First-principles data

| Compound | Symmetry | System | Theory | Result | lab value |
|---|---|---|---|---|---|
| FeTiAs | Pnma | - | r2SCAN+rVV10 | net moment 0.00 μB per atom | - |
| Mg₄BaGe₂ | P4₂/mnm | - | PBE | bulk modulus 42 GPa | - |
| PbBaAs | P4/nmm | - | r2SCAN | volume 35.6 Å³ per atom | - |
| Ti2Cr3Si | P63/mmc | - | r2SCAN | energy of formation -0.22 eV per atom | - |
| CaGeP₂O₈ | C2/c | - | r2SCAN | density 3.63 g/cm³; energy above competing phases -6 meV/atom; cohesive energy 5.48 eV/atom | - |
| RbTaO3 | Pm-3m | - | HSE06 | computed least direct gap 3.93 eV; density 8.00 g/cm³; energy above competing phases 63 meV/atom | - |
| SrMnSb2 | P4/nmm | - | r2SCAN | energy of formation -0.76 eV per atom | - |
| Cs2Pb4O7 | P-3 | - | r2SCAN | energy of formation -1.14 eV per atom | - |
| CoRbO₂ | P2₁/c | - | r2SCAN+U | density 4.16 g/cm³ | CoRbO2 (orthorhombic, Pbca): density 4.46 g/cm³ (powder, directly measured, not X-ray density) |
| NaLi5B2N4 | P21 | - | r2SCAN | computed band gap 3.79 eV | - |
| CrGeO₄ | C2/m | - | r2SCAN+U | density 5.52 g/cm³; energy above competing phases 32 meV/atom; states at Fermi level 0.02 per eV per atom | - |
| FeNaO₂ | P3₁21 | transition: Néel | r2SCAN linear response | Curie-Weiss temperature by linear response -1516 K; magnon bandwidth by linear response 185 meV; magnon speed by linear response 58.0 km/s | - |
| FeF₂ | Pbca | - | r2SCAN+U | volume 11.3 Å³ per atom | FeF2 (P42/mnm): volume 12.17 Å³/atom (diffraction) |
| Ta₂BSe₂ | P3̄m1 | - | r2SCAN+rVV10 | barrier to sliding 1.51 meV/Å²; barrier to sliding, at the harder gap if there are two 1.51 meV/Å² | - |
| Al₆TaTi | P4/mmm | - | PBE | computed band gap 0.00 eV | - |
| PdFe₃Y₄O₁₂ | P2₁/c | - | r2SCAN | density 5.99 g/cm³; energy above competing phases 33 meV/atom; cohesive energy 6.08 eV/atom | - |
| YCd₄O₁₀B₃ | Cm | - | HSE06 | net moment 0.00 μB per atom | - |
| AlReSi | P4/mmm | - | r2SCAN | shear modulus 179.1 GPa; Young's modulus 426 GPa | - |
| Eu₃GeS₄Br₂ | R3 | - | r2SCAN+rVV10 | net moment 2.10 μB per atom | - |
| double perovskite RuCoPr₂O₆ | - | - | r2SCAN+U | energy of formation -2.54 eV per atom | - |
| CoFe₂Mn | F4̄3m | - | r2SCAN | net moment 2.63 μB per atom | - |
| Al₂Ba | Imma | - | r2SCAN | shear modulus 33 GPa; Young's modulus 77 GPa | - |
| CsNbS3 | Cmc21 | - | r2SCAN+rVV10 | density 3.86 g/cm³; energy above competing phases -3 meV/atom; cohesive energy 4.69 eV/atom | - |
| NiRb₂H₆ | Fm3̄m | - | DD-r2SCANH with spin-orbit coupling | computed band gap 6.38 eV | - |